{"formula": "Hf2 Se1 Te3", "sg": "P3m1", "case": "lattice parameters set to Mo2SeTe3 values", "xc": "r²SCAN", "calculated band gap [eV]": 0.0}
{"formula": "cubic BAs", "sg": "F-43m", "xc": "GW (G0W0 from PBE)", "calculated band gap [eV]": 1.8, "lab value": "band gap 1.82 eV (zincblende)"}
{"formula": "B1 ZrN", "xc": "LDA+SOC", "calculated band gap [eV]": 0.0, "lab value": "band gap 0 eV (a metal, no gap)"}
{"formula": "WMoS4", "case": "sheet, +0.75% biaxial strain in its plane", "xc": "HSE", "calculated band gap [eV]": 2.3}
{"formula": "Cd2 Se1 Te1", "sg": "P3m1", "xc": "HSE06@PBE", "calculated band gap [eV]": 0.8}
{"formula": "Mo1 O4 W1", "sg": "Cmmm", "case": "under 8 GPa pressure", "xc": "GGA-PBE", "calculated band gap [eV]": 0.0}
{"formula": "C2 Ta1 Ti1", "sg": "P4/mmm", "xc": "GGA-PBEsol", "calculated band gap [eV]": 0.0}
{"formula": "Al1 Bi1 Fe2 O6", "sg": "R3", "case": "shear strain of +2.4% between the [1-100] and [0001] directions", "xc": "DFT-LDA", "calculated band gap [eV]": 0.6}